Simulation summary

Experiment gives TmZn (Pm-3m) a shear modulus of 38.1 GPa (single crystal, 300 K, Hill average of measured single-crystal elastic constants), a Young's modulus of 97 GPa (single crystal, 300 K, Hill average of measured single-crystal elastic constants), a Poisson's ratio of 0.27 (single crystal, 300 K, Hill average of measured single-crystal elastic constants), a C11 of 103 GPa (300 K) and a C12 of 55.2 GPa (at 300 K). r2SCAN meta-GGA gives CsCl-type TmZn a shear modulus (isotropic average) of 41.6 GPa, a Young's modulus (isotropic average) of 105 GPa, a Poisson's ratio (polycrystalline average) of 0.259, an elastic constant C11 of 108 GPa, an elastic constant C12 of 55.1 GPa and an elastic constant C13 of 55.1 GPa. revPBE predicts that chalcopyrite copper gallium diselenide has a shear modulus (isotropic average) of 27.8 GPa, a Young's modulus (isotropic average) of 71.2 GPa, a Poisson's ratio (polycrystalline average) of 0.282, an elastic constant C11 of 78.0 GPa, an elastic constant C12 of 42.6 GPa and an elastic constant C13 of 42.9 GPa. Experimentally, EuTiO3 (Pm-3m) has a Young's modulus of 280 GPa (from the resonant ultrasound elastic moduli of Li et al.), a C11 of 307.2 GPa (cubic perovskite, single crystal, 288 K, resonant ultrasound spectroscopy) and a C12 of 107.1 GPa (at 288 K, by resonant ultrasound spectroscopy, on a single crystal). HSE06+D3 gives cubic europium titanate a shear modulus (isotropic average) of 130 GPa, a Young's modulus (isotropic average) of 323 GPa, a Poisson's ratio (polycrystalline average) of 0.241, an elastic constant C11 of 393 GPa, an elastic constant C12 of 116 GPa and an elastic constant C13 of 116 GPa. DFT (PBE) gives MAX-phase V2GeC a shear modulus (isotropic average) of 103 GPa, a Young's modulus (isotropic average) of 259 GPa, a Poisson's ratio (polycrystalline average) of 0.263, an elastic constant C11 of 295 GPa, an elastic constant C12 of 119 GPa and an elastic constant C13 of 132 GPa. As measured, Be2B (Fm-3m) has a shear modulus of 123 GPa (ceramic, ultrasonic velocity). r2SCAN+D3 gives antifluorite Be2B (Fm-3m) a shear modulus (isotropic average) of 123 GPa, a Young's modulus (isotropic average) of 290 GPa, a Poisson's ratio (polycrystalline average) of 0.182, an elastic constant C11 of 277 GPa, an elastic constant C12 of 89.2 GPa and an elastic constant C13 of 89.2 GPa. Experimentally, Nb4AlC3 (P63/mmc) has a shear modulus of 127 GPa, a Young's modulus of 306 GPa and a Poisson's ratio of 0.2 (413 MAX phase). HSE06 hybrid DFT gives Nb4AlC3 (#194) a shear modulus (isotropic average) of 164 GPa, a Young's modulus (isotropic average) of 400 GPa, a Poisson's ratio (polycrystalline average) of 0.220, an elastic constant C11 of 471 GPa, an elastic constant C12 of 134 GPa and an elastic constant C13 of 141 GPa. When Eu3Fe5O12 (Ia-3d) is measured, the shear modulus is 74.5 GPa (garnet, 298 K, Hill average of single-crystal stiffnesses), the Young's modulus is 192.6 GPa (garnet, 298 K, Hill average of single-crystal stiffnesses), the Poisson's ratio is 0.293 (garnet, 298 K, Hill average of single-crystal stiffnesses), the C11 is 251 GPa (ultrasonic velocities) and the C12 is 107 GPa (ultrasonic velocities). DFT (PBE) predicts that Eu3Fe5O12 (Ia-3d) has a shear modulus (isotropic average) of 54.6 GPa, a Young's modulus (isotropic average) of 143 GPa, a Poisson's ratio (polycrystalline average) of 0.312, an elastic constant C11 of 198 GPa, an elastic constant C12 of 91.6 GPa and an elastic constant C13 of 91.6 GPa. Measurements on MgAl2O4 (Fd-3m) find a shear modulus of 107.2 GPa (spinel, single crystal, 298 K, Hill average from single-crystal elastic constants, ultrasonic pulse), a Young's modulus of 238 GPa (spinel, ceramic, 5% porosity), a Poisson's ratio of 0.26 (spinel, ceramic, Raytran spinel), a C11 of 282 GPa (spinel, single crystal, 298 K, adiabatic) and a C12 of 155.4 GPa (spinel, 293 K). revPBE gives normal spinel magnesium aluminate a shear modulus (isotropic average) of 94.8 GPa, a Young's modulus (isotropic average) of 240 GPa, a Poisson's ratio (polycrystalline average) of 0.269, an elastic constant C11 of 245 GPa, an elastic constant C12 of 137 GPa and an elastic constant C13 of 137 GPa.